Simulation summary

Task: estimate the PBE+D3(BJ) result for hexagonal ordered InSe0.5S0.5 in P-6m2, hexagonal (ε_biax = +1.6% in the (0001) plane).
Answer: strain energy Es 3.004 meV per atom and mean in-plane stress σ∥ (positive = tensile) 1.244 GPa

Task: estimate the SevenNet-0 (machine-learned potential) result for orthorhombic Li2CdSnS4 in Pmn2_1, orthorhombic (ε_biax = +1.5% in the (010) plane).
Answer: volume 23.9 A^3/atom
Experimentally, unstrained Li2CdSnS4 (Pmn21) has a volume of 22.48 Å³/atom (296 K, diffraction).

Q: What does PBE+D3(BJ) give for orthorhombic NbWS3Te in Pmm2, orthorhombic?
A: The volume is 19.6 A^3/atom.

Q: What does PBE give for ThCr2Si2-type Co2ScSi2?
A: The density of states within about 0.2 eV of the Fermi energy is 0.530 states/eV per atom, the isotropically averaged Drude plasma energy is 3.865 eV, the ab-plane unscreened plasma frequency is 3.309 eV, the intraband plasma frequency ωp (E ∥ c) is 4.787 eV, the orientation-averaged ρλ product is 14.05 10⁻¹⁶ Ω m² and the (ρλ)_ab is 17.08 10⁻¹⁶ Ω m².

Q: What does WC give for orthorhombic ordered Ta0.5Nb0.5As0.5P0.5 in Imm2, orthorhombic (ε_biax = +2.4% in the (001) plane) (remark: doubtful)?
A: The mean Fermi velocity ⟨vF⟩ is 3.172 10⁵ m/s.

Q: What does PBE give for tetragonal Ba2ZrPbO6 in P4/mmm, tetragonal (ε_biax = -1.5% in the (001) plane)?
A: The mean in-plane stress σ∥ (positive = tensile) is -4.432 GPa.

Task: estimate the PBE result for zinc telluride (ZnTe) (ε_biax = -1% in the (110) plane).
Answer: softest optical mode frequency at q = 0 (negative if unstable) 170.0 cm^-1

Task: estimate the LAK result for tetragonal Hf2CoPt3Si4 in P-4m2, tetragonal.
Answer: density of states within about 0.2 eV of the Fermi energy 0.406 states/eV per atom, DOS spin polarization near EF -20.33 % and maximum local spin moment 1.374 μB

Q: What does optB88-vdW give for rhombohedral ordered Si0.5Ge0.5 in R3, rhombohedral?
A: The volume is 20.1 A^3/atom.

Q: What does MEAM (force field) give for rock-salt TiN in Fm-3m (+2% biaxial strain in the (110) plane)?
A: The volume is 9.8 A^3/atom.
Experiment gives unstrained TiN (Fm-3m) a volume of 9.51 Å³/atom (diffraction).

Task: estimate the GFN1-xTB (tight binding) result for hexagonal NbW2Mo3S6Se6 in P-62m, hexagonal (uniaxial strain ∥ [0001]: +3%).
Answer: density of states within about 0.4 eV of the Fermi energy 0.295 states/eV per atom, strain energy Es 3.393 meV per atom and applied uniaxial stress (σ > 0 for tension) 1.872 GPa

Task: estimate the PBE result for orthorhombic ordered Ga0.75Al0.25P in Pmm2, orthorhombic (uniaxial strain ∥ [001]: -3%).
Answer: hole eff. mass (directional harmonic avg.) 0.244 m_0, strain energy Es 5.444 meV per atom and applied uniaxial stress (σ > 0 for tension) -2.624 GPa

Task: estimate the PBE result for orthorhombic Al5Co3Ni2 in Cmmm, orthorhombic.
Answer: E_form -0.61 eV atom⁻¹

Task: estimate the PBE result for dhcp aluminum.
Answer: crystal density 2.708 g/cm³, average distance from each atom to its closest neighbor 2.850 angstrom, unit-cell parameter a 2.850 angstrom, lattice constant c 9.406 angstrom and mean bond length between the Al site and its 12 nearest neighbours 2.860 angstrom
Measurements on Al (phase not stated) find a density of 2.7 g/cm³ (293 K, cubic).

Task: estimate the AM05 result for rorisite (CaFCl) in P4/nmm (+3.6% biaxial strain in the (100) plane).
Answer: volume 17.9 A^3/atom
As measured, unstrained CaFCl (P4/nmm) has a volume of 17.23 Å³/atom (diffraction).

Task: estimate the PBE result for Rh2Cu in I4/mcm (+0.5% biaxial strain in the (100) plane).
Answer: volume 13.9 A^3/atom

Task: estimate the optB88-vdW result for monoclinic ordered Ta0.2Nb0.8N in C2/m, monoclinic.
Answer: density of states within about 0.2 eV of the Fermi energy 0.405 states/eV per atom

Task: estimate the PBEsol result for hexagonal ordered W0.5Mo0.5Co3 in P-6m2, hexagonal (ε_biax = +1% in the (0001) plane).
Answer: magnetic moment 0.19 μB/atom

Q: What does PBEsol give for tetragonal ordered Hf0.25Zr0.75O2 in P-42m, tetragonal (ε_biax = +2% in the (001) plane)?
A: The softest optical mode frequency at q = 0 (negative if unstable) is 50.07 cm^-1, the average ε∞ is 5.521, the directionally averaged long-wavelength refractive index is 2.350 and the birefringence n∥ − n⊥ relative to the optic axis is -0.164.

Q: What does WC give for tetragonal Ba2InPO6 in P4/mmm, tetragonal (remark: doubtful: it includes the strain energy of another functional's geometry)?
A: The E_form is -2.22 eV atom⁻¹.

Q: What does PBE give for tetragonal ordered Sc0.5In0.5N in P4/mmm, tetragonal (pressurized to 6 GPa)?
A: The softest optical mode frequency at q = 0 (negative if unstable) is 152.9 cm^-1.

Q: What does PBEsol give for B20 cobalt monogermanide in P2_13, cubic?
A: The G_Hill is 88.23 GPa, the isotropic Young's modulus in the Voigt–Reuss–Hill (VRH) scheme is 228.4 GPa, the elastic stiffness coefficient c11 is 288.2 GPa, the elastic stiffness coefficient c12 is 133.4 GPa and the elastic stiffness coefficient c44 is 96.28 GPa.

Q: What does PBE give for orthorhombic MoWO5 in Amm2, orthorhombic?
A: The volume is 13.4 A^3/atom.

Task: estimate the PBE+D3 result for CuAu-ordered GaP0.5As0.5 (ε_biax = -0.8% in the (001) plane).
Answer: hole eff. mass (directional harmonic avg.) 0.129 m_0, strain energy Es 1.073 meV per atom and mean in-plane stress σ∥ (positive = tensile) -0.995 GPa